Formula	Symmetry	Case	Functional	Remark	Result	measured
Ge<sub>2</sub>ZrSnO<sub>6</sub>	R3m	-	DFT-LDA	-	calculated direct band gap 2.736 eV	-
double perovskite Ba2NiMoO6	Fm-3m	-	PBE+U	-	cell volume per atom 13 Å3/atom	volume = 13.03 Å³/atom (diffraction)
MnGa4	Im-3m	-1% uniaxial strain along [110]	DFT (PBE)	-	net spin moment 0.0 μB/atom	-
ZrSi<sub>3</sub>O<sub>8</sub>	P-4m2	(001) plane strained biaxially by +3%	DFT (PBEsol)	-	ε<sub>⊥</sub> (normal to the (001) plane) -4.234 %	-
GaAlN<sub>2</sub>	P3m1	[1-100] axis strained uniaxially by +1%	DFT (PBEsol)	-	avg. transverse strain ε<sub>T</sub> -0.243 %	-
RhNiAl2	P4/mmm	-	r2SCAN meta-GGA	-	electronic density of states near the Fermi level (within about 0.2 eV) 0.403 states/eV per atom; mean magnitude of the group velocity on the Fermi surface 4.743 10⁵ m/s	-
NaCrP<sub>2</sub>S<sub>7</sub>	C2	(001) plane strained biaxially by -1.2%	PET-OMat-S (machine-learned potential)	-	cell volume per atom 25 Å3/atom	-
Sn3S5Se	P3m1	-0.75% biaxial strain in the (0001) plane	PBE0@PBE	-	calculated band-gap energy 2.1 eV	-
cuprous bromide	P6<sub>3</sub>/mmc	-	PBE+D3(BJ)	-	unit-cell parameter a 4.134 Å; lattice parameter c 5.775 Å; density ρ 5.574 g/cm3; average nearest-neighbor distance 2.387 Å; minimum distance from Cu to any other atom 2.387 Å	CuBr (F-43m): density = 5.1 g/cm³
indium(III) chloride	-	two-dimensional crystal	DFT (PBE)	-	E<sub>form</sub> -1.2 eV atom⁻¹	-
In<sub>2</sub>GaP<sub>3</sub>	Cm	ordered P1 structure	DFT-LDA	-	relative energy E<sub>rel</sub> (reference: Imm2 ordering) 8.165 meV per atom	-
Mg<sub>3</sub>PSb	P3m1	-	DFT (PBEsol)	-	C<sub>11</sub> 80.96 GPa; C<sub>12</sub> 55.06 GPa; C<sub>13</sub> 27.74 GPa; C<sub>33</sub> 86.80 GPa; C<sub>44</sub> 18.69 GPa	-
Zr<sub>2</sub>TiN<sub>3</sub>	C2/m	-	DFT (PBEsol)	-	calculated band-gap energy 0.0 eV	-
cupric fluoride	-	two-dimensional crystal	HSE06 hybrid DFT	-	calculated band-gap energy 4.9 eV	-
GaAlAs<sub>2</sub>	F-43m	-	HSE06 hybrid DFT	-	calculated band-gap energy 1.5 eV	-
CoNiCu	P3m1	-	EAM (force field)	-	cell volume per atom 11 Å3/atom	-
Ga<sub>3</sub>AlN<sub>4</sub>	Pm	(001) plane strained biaxially by -1%	SevenNet-l3i5 (machine-learned potential)	-	E(ε) − E(0) 2.537 meV per atom; average in-plane normal stress (+ tensile, − compressive) -3.583 GPa	-
YTaO4	I-4m2	+2.4% biaxial strain in the (001) plane	r2SCAN+rVV10	-	calculated band-gap energy 2.8 eV	unstrained YTaO4 (phase not stated): optical gap = 5.0 eV (luminescence excitation spectrum)
Au2NiAg	F-43m	-	DFT (PBEsol)	-	cell volume per atom 15 Å3/atom	-
strontiofluorite (strontium fluoride)	-	-	HSE03	-	calculated direct band gap 8.920 eV	-
TiCo<sub>2</sub>Nb	P4/mmm	-	DFT (PBE)	not the ground state; doubtful: it includes the strain energy of another functional's geometry	E<sub>form</sub> -0.2 eV atom⁻¹	-
HfMo<sub>2</sub>N<sub>3</sub>	C2/m	ordered C2/m structure with 50% unlike-atom pairs	PET-MAD-S 1.6 (machine-learned potential)	-	ΔE relative to the C2/m ordered structure (33% unlike pairs) -32.11 meV per atom	-
MgY<sub>2</sub>NiCd	Cmmm	-	DFT (PBEsol)	-	cell volume per atom 22 Å3/atom	-
Ga<sub>4</sub>AlAs<sub>5</sub>	I-4	-	DFT (PBEsol)	-	directionally averaged hole effective mass (harmonic mean) 0.106 m0	-